Ba2InReO6 (Fm-3m): theory against experiment

Lattice constant a
- calculated, DFT (r2SCAN): 8.245 Å
- calculated, DFT (PBEsol): 8.203 Å
- calculated, DFT (PBE): 8.318 Å
- experiment: 8.258 Å